Calculated properties

When TaWMo₂N₄ in P3m1 (+1% [0001] uniaxial strain) is calculated with vdW-DF-C09, the electronic DOS in a window of about ±0.4 eV centered on the Fermi energy is 0.416 states/eV per atom. When CdZn5O6 in P3m1 (-1.5% biaxial strain in the (0001) plane) is calculated with HSE06@PBE, the computed lowest direct bandgap is 1.688 eV. We ran rigid-ion Morse (force field) on BaSrTiSnO₆ in P4/nmm (remark: doubtful: the cells may differ in a second way, such as a distortion that only some of them made, so their differences needn't come from the stated change) and found that its V/N is 13.1 Å³/atom. When Hg2AsF in P-6m2 is calculated with PBE+D3(BJ), the electronic DOS in a window of about ±0.2 eV centered on the Fermi energy is 0.264 states/eV per atom and the mean Fermi velocity ⟨v_F⟩ is 5.955 10⁵ m/s. When BaTaAu₄Al₄ in P4mm is calculated with DFT-LDA, the electronic DOS in a window of about ±0.2 eV centered on the Fermi energy is 0.529 states/eV per atom. We ran r²SCAN on Mo3Al8 in C2/m (-3% uniaxial strain along [010]) and found that its electronic DOS in a window of about ±0.4 eV centered on the Fermi energy is 0.197 states/eV per atom, its strain energy is 9.204 meV atom⁻¹ and its uniaxial normal stress (compression negative) is -6.530 GPa. We ran rSCAN on rock-salt InN in Fm-3m (-0.8% uniaxial strain along [001]) and found that its strain energy is 0.444 meV atom⁻¹ and its uniaxial normal stress (compression negative) is -2.115 GPa. When SeBr₄ in P2₁2₁2₁ is calculated with PBE+D3(BJ), the V/N is 30.8 Å³/atom. Measurements on SeBr4 (P31c) find a volume of 34.18 Å³/atom (diffraction).